Relaxed structures from a DFT study of W on Ba's site in BaTiO3 (R3m)

They can include metastable forms and reference structures, such as a clean host or a free molecule. Learned potentials proposed many of the starting structures, and made any amorphous part.

A periodic cell (Ba11O36Ti12W, charge +2, net moment 2 μB), relaxed in HSE06 with forces of up to 0.16 eV/Å left:
60
Lattice="-5.6797 6.5584 -4.6628 2.8399 8.198 4.6628 5.6797 6.5584 -4.6628" pbc="T T T"
O -1.249 12.403 -7.212
O -0.018 14.576 -7.203
O -2.791 9.869 -6.969
Ba -0.058 9.855 -6.982
O 1.528 12.239 -7.004
O 1.419 17.152 -6.982
O 2.869 9.772 -6.911
Ti 2.682 8.289 -5.863
Ti -3.051 8.135 -5.778
Ti -0.003 13.093 -5.65
O -4.211 8.963 -4.693
O 0.003 11.471 -4.707
O -1.328 13.873 -4.741
O 1.422 13.92 -4.689
O 1.477 18.793 -4.692
O -2.781 6.534 -4.637
Ba -0.038 6.563 -4.635
O 3.1 6.56 -4.563
O 4.36 8.799 -4.575
O -1.35 9.026 -4.59
O 1.491 8.971 -4.638
Ba 2.817 11.475 -4.617
O 2.872 16.303 -4.582
W 4.927 7.008 -4.058
Ti -3.014 5.02 -3.546
Ti -0.163 9.812 -3.47
Ti 2.743 14.859 -3.484
Ti 2.679 4.83 -3.398
Ti 5.68 10.009 -3.391
O -1.351 10.62 -2.357
O 1.486 15.518 -2.352
Ba -0.075 3.275 -2.296
O 1.516 5.731 -2.313
O -1.345 5.759 -2.267
Ba -2.892 8.214 -2.314
O 0.006 8.178 -2.275
O 4.327 10.582 -2.319
O 1.471 10.678 -2.262
O -2.804 13.028 -2.306
O 2.859 13.048 -2.274
Ba -0.053 13.129 -2.296
Ba 5.65 13.162 -2.279
O 4.3 15.547 -2.257
O -1.325 15.578 -2.314
Ba 2.699 8.274 -2.166
Ti -0.164 6.609 -1.165
Ti 2.675 11.569 -1.179
Ti -2.896 11.676 -1.112
Ba 2.791 4.935 0.042
O -1.369 7.321 0.006
Ba -0.052 9.854 0.011
Ba 5.628 9.858 0.042
O -1.382 12.258 0.033
O 1.46 12.273 0.009
O -0.003 4.837 0.052
O 1.475 7.396 0.123
O 2.857 9.782 0.118
O 4.326 12.345 0.068
Ti 2.678 8.285 1.24
O 1.491 8.971 2.42

A periodic cell (Ba11O36Ti12W, charge +4), relaxed in DD-RSH-CAM with forces of up to 0.21 eV/Å left:
60
Lattice="-5.6797 6.5584 -4.6628 2.8399 8.198 4.6628 5.6797 6.5584 -4.6628" pbc="T T T"
Ba 0.008 9.851 -6.999
O 2.885 9.71 -6.85
O 1.437 12.187 -6.897
O 1.428 17.126 -6.879
O -1.495 12.206 -6.839
O -0.005 14.627 -6.828
Ti -0.052 13.049 -6.043
Ti -2.659 8.267 -5.87
Ti 2.658 8.239 -5.836
O -1.492 8.952 -4.664
Ba -0.071 6.578 -4.647
O -4.405 8.698 -4.627
O 4.432 8.729 -4.601
O 1.438 8.993 -4.593
Ba -2.847 11.436 -4.631
O 0.027 11.36 -4.56
Ba 2.876 11.51 -4.648
O -1.419 13.883 -4.554
O 4.284 13.968 -4.574
Ba -0.05 16.322 -4.627
O 2.8 16.402 -4.568
O 2.716 6.456 -4.494
O 1.539 13.942 -4.549
O 2.705 20.763 -4.415
Ti 2.816 14.797 -3.639
Ti 0.153 9.936 -3.495
Ti 2.611 5.114 -3.344
Ti 5.687 9.985 -3.317
Ba -0.075 3.448 -2.417
Ba -2.885 8.12 -2.369
Ba 2.869 8.225 -2.308
O -1.37 10.538 -2.308
O 1.438 10.62 -2.307
O 4.3 10.573 -2.282
O -2.822 12.861 -2.269
Ba 0.047 13.141 -2.337
Ba 5.698 13.153 -2.265
O 1.369 15.552 -2.276
O -0.008 17.931 -2.282
O 1.38 5.717 -2.221
O -1.362 5.774 -2.185
O 0.022 8.132 -2.227
O 2.896 13.026 -2.212
O 4.32 15.577 -2.228
O -1.605 15.452 -2.036
Ti -2.575 11.37 -1.331
Ti -0.121 6.681 -1.194
Ti 2.826 11.609 -1.138
W -0.018 0.877 -0.612
O -1.326 12.119 0.025
O 1.508 12.231 0.013
O 1.446 7.343 0.13
Ba 0.095 9.817 0.054
O 4.359 12.247 0.084
O 0.034 14.598 0.096
O 0.021 4.753 0.155
O 2.862 9.692 0.166
Ti 2.869 8.082 1.001
Ti -0.2 13.163 1.067
O 1.544 8.931 2.654

A periodic cell (Ba11O36Ti12W, charge +3, net moment 1 μB), relaxed in DD-RSH-CAM with forces of up to 0.14 eV/Å left:
60
Lattice="-5.6797 6.5584 -4.6628 2.8399 8.198 4.6628 5.6797 6.5584 -4.6628" pbc="T T T"
Ba 0.003 9.84 -6.991
O 2.88 9.735 -6.862
O 1.431 12.179 -6.885
O 1.438 17.122 -6.881
O -1.504 12.214 -6.811
O 0.001 14.616 -6.824
Ti -0.059 13.047 -6.029
Ti 2.713 8.242 -5.852
Ti -2.713 8.279 -5.874
Ba -0.076 6.584 -4.654
O -1.487 8.952 -4.663
O -4.373 8.752 -4.635
O 4.415 8.796 -4.597
O 1.433 9.008 -4.593
Ba -2.853 11.446 -4.625
O 0.019 11.365 -4.552
Ba 2.876 11.504 -4.64
O 4.287 13.967 -4.566
Ba -0.044 16.324 -4.64
O 2.797 16.398 -4.556
O 2.699 6.481 -4.485
O -1.415 13.903 -4.545
O 1.541 13.937 -4.54
O 2.63 20.646 -4.424
Ti 2.809 14.796 -3.622
Ti 0.145 9.918 -3.515
Ti 2.611 5.124 -3.351
Ti 5.681 9.961 -3.381
Ba -0.061 3.413 -2.396
Ba -2.894 8.118 -2.385
Ba 2.877 8.231 -2.313
O -1.372 10.523 -2.303
O 1.442 10.623 -2.302
O 4.312 10.57 -2.296
O -2.804 12.849 -2.278
Ba 0.032 13.153 -2.326
Ba 5.713 13.154 -2.266
O 1.367 15.549 -2.27
O 0.008 17.941 -2.288
O 1.378 5.711 -2.218
O -1.359 5.771 -2.172
O 0.026 8.127 -2.225
O 2.901 13.026 -2.209
O 4.327 15.587 -2.221
O -1.576 15.48 -2.08
Ti -2.588 11.358 -1.342
Ti -0.122 6.674 -1.185
Ti 2.815 11.588 -1.15
W -0.032 0.798 -0.565
O -1.31 12.097 0.026
O 1.523 12.226 0.016
O 1.46 7.358 0.139
O 2.871 9.72 0.134
Ba 0.096 9.806 0.053
O 4.387 12.255 0.089
O 0.031 14.579 0.114
O 0.027 4.785 0.15
Ti 2.879 8.132 1.026
Ti -0.206 13.139 1.079
O 1.513 8.964 2.607

A periodic cell (Ba11O36Ti12W, charge +2), relaxed in DD-RSH-CAM with forces of up to 0.10 eV/Å left:
60
Lattice="-5.6797 6.5584 -4.6628 2.8399 8.198 4.6628 5.6797 6.5584 -4.6628" pbc="T T T"
O -1.221 12.344 -7.195
O 0.053 14.57 -7.207
Ba -0.072 9.843 -6.989
O -2.804 9.852 -6.992
O 1.553 12.224 -6.964
O 2.845 9.778 -6.92
Ti -3.072 8.134 -5.77
Ti 0.066 13.062 -5.615
O -1.275 13.847 -4.763
O -4.146 9.052 -4.697
O 0.039 11.456 -4.682
O 1.449 13.895 -4.666
O 1.441 18.726 -4.701
O -2.795 6.548 -4.621
O 3.137 6.512 -4.623
Ba -0.047 6.576 -4.62
O 4.424 8.765 -4.64
O 1.534 8.947 -4.646
O -1.315 9.037 -4.59
Ba 2.843 11.452 -4.597
O 2.867 16.278 -4.573
W 4.772 7.076 -3.884
Ti -3.04 5.032 -3.548
Ti -0.154 9.823 -3.463
Ti 2.741 14.855 -3.467
Ti 5.741 10.038 -3.421
O 1.54 5.714 -2.355
O -1.347 10.628 -2.367
O 4.369 10.557 -2.366
O 1.471 15.507 -2.355
Ba -0.084 3.278 -2.298
O -1.335 5.762 -2.261
Ba -2.874 8.221 -2.313
O -0.007 8.183 -2.269
O -4.247 10.613 -2.333
O -2.838 13.049 -2.298
O 2.865 13.047 -2.257
Ba -0.076 13.149 -2.274
Ba 5.643 13.158 -2.285
O -1.368 15.601 -2.296
O 4.267 15.553 -2.256
O 1.473 10.696 -2.249
Ba 2.64 8.318 -2.098
Ti 5.51 16.489 -1.255
Ti -0.168 6.609 -1.158
Ti 2.664 11.587 -1.154
Ti -2.908 11.699 -1.107
O 0.014 4.861 0.037
Ba 2.817 4.962 0.026
O -1.359 7.314 0.009
Ba 5.618 9.827 0.032
Ba -0.069 9.865 0.005
O -1.399 12.264 0.039
O 1.449 12.285 0.009
O 1.481 7.385 0.112
O 2.858 9.787 0.119
O 4.301 12.318 0.058
Ti 5.507 12.971 1.242
Ti 2.637 8.304 1.264
O 1.385 9.017 2.296

A periodic cell (Ba11O36Ti12W, charge +2, net moment 2 μB), relaxed in DD-RSH-CAM with forces of up to 0.34 eV/Å left:
60
Lattice="-5.6797 6.5584 -4.6628 2.8399 8.198 4.6628 5.6797 6.5584 -4.6628" pbc="T T T"
O -1.255 12.403 -7.193
O -0.016 14.579 -7.197
O -2.797 9.871 -6.97
Ba -0.06 9.851 -6.984
O 1.524 12.24 -7.034
O 1.412 17.155 -6.98
O 2.866 9.766 -6.903
Ti 2.682 8.286 -5.868
Ti -3.054 8.137 -5.78
Ti 0.009 13.091 -5.647
O -4.197 8.967 -4.7
O 0.013 11.468 -4.703
O -1.307 13.863 -4.739
O 1.433 13.913 -4.686
O 1.488 18.795 -4.7
O -2.791 6.536 -4.638
Ba -0.048 6.567 -4.632
O 3.106 6.56 -4.556
O 4.366 8.781 -4.571
O -1.337 9.03 -4.586
O 1.499 8.964 -4.644
Ba 2.816 11.473 -4.622
O 2.874 16.292 -4.575
W 4.937 6.992 -4.047
Ti -3.018 5.023 -3.562
Ti -0.155 9.814 -3.474
Ti 2.743 14.855 -3.483
Ti 2.676 4.83 -3.399
Ti 5.682 10.012 -3.4
O -1.341 10.616 -2.366
O 1.49 15.511 -2.361
Ba -0.083 3.281 -2.297
O 1.517 5.723 -2.319
O -1.345 5.767 -2.266
Ba -2.892 8.219 -2.314
O 0.004 8.177 -2.271
O 4.339 10.58 -2.328
O 1.478 10.683 -2.256
O -2.817 13.03 -2.299
O 2.858 13.043 -2.267
Ba -0.062 13.137 -2.294
Ba 5.643 13.159 -2.283
O -1.341 15.59 -2.303
Ba 2.697 8.281 -2.153
O 4.297 15.545 -2.246
Ti -0.168 6.615 -1.172
Ti 2.673 11.57 -1.177
Ti -2.897 11.678 -1.114
O -0.011 4.833 0.048
Ba 2.784 4.94 0.049
O -1.363 7.317 0.002
Ba -0.048 9.855 0.015
O -1.383 12.263 0.029
O 1.462 12.278 0.004
O 1.478 7.394 0.125
O 2.856 9.781 0.127
Ba 5.621 9.86 0.051
O 4.326 12.353 0.069
Ti 2.663 8.291 1.247
O 1.469 8.977 2.396

A periodic cell (Ba11O36Ti12W, charge +4), relaxed in r2SCAN with forces of up to 0.12 eV/Å left:
60
Lattice="-5.6797 6.5584 -4.6628 2.8399 8.198 4.6628 5.6797 6.5584 -4.6628" pbc="T T T"
Ba 0.012 9.87 -7
O 2.898 9.728 -6.869
O 1.454 12.204 -6.892
O 0 14.662 -6.857
O 1.406 17.159 -6.875
O -1.492 12.219 -6.836
Ti -0.037 13.078 -5.976
Ti -2.671 8.248 -5.845
Ti 2.667 8.221 -5.833
O -1.482 8.962 -4.651
O -2.807 6.447 -4.583
Ba -0.045 6.571 -4.627
O -4.394 8.708 -4.632
O 4.422 8.719 -4.615
O 1.443 8.985 -4.606
Ba -2.848 11.426 -4.622
O 0.018 11.377 -4.568
Ba 2.868 11.489 -4.627
O -1.398 13.882 -4.569
O 1.49 13.919 -4.575
O 4.277 13.948 -4.59
Ba -0.04 16.328 -4.608
O 2.777 16.413 -4.566
O 2.743 6.46 -4.539
O 2.668 20.686 -4.413
Ti 2.789 14.773 -3.589
Ti -3 4.988 -3.543
Ti 0.135 9.916 -3.467
Ti 2.665 5.102 -3.337
Ti 5.688 9.969 -3.319
Ba -0.049 3.426 -2.4
Ba -2.879 8.147 -2.333
Ba 2.86 8.206 -2.302
O -1.382 10.545 -2.293
O 1.428 10.61 -2.302
O 4.28 10.576 -2.299
O -2.831 12.907 -2.281
Ba 0.04 13.123 -2.307
Ba 5.701 13.142 -2.269
O 1.391 15.536 -2.28
O 4.305 15.566 -2.259
O 0.001 17.945 -2.31
O -1.399 5.747 -2.233
O 1.386 5.716 -2.239
O 0.014 8.137 -2.245
O 2.888 13.06 -2.246
O -1.586 15.444 -2.046
Ti -2.585 11.403 -1.275
Ti -0.132 6.651 -1.171
Ti 2.853 11.603 -1.109
O -1.327 12.128 0.033
O 1.509 12.246 0.014
O 4.362 12.232 0.047
O 0.015 4.777 0.104
O 1.439 7.335 0.103
Ba 0.079 9.815 0.065
O 2.864 9.721 0.152
Ti 2.865 8.084 1.022
O 1.564 8.919 2.618
W 2.824 9.039 4.062
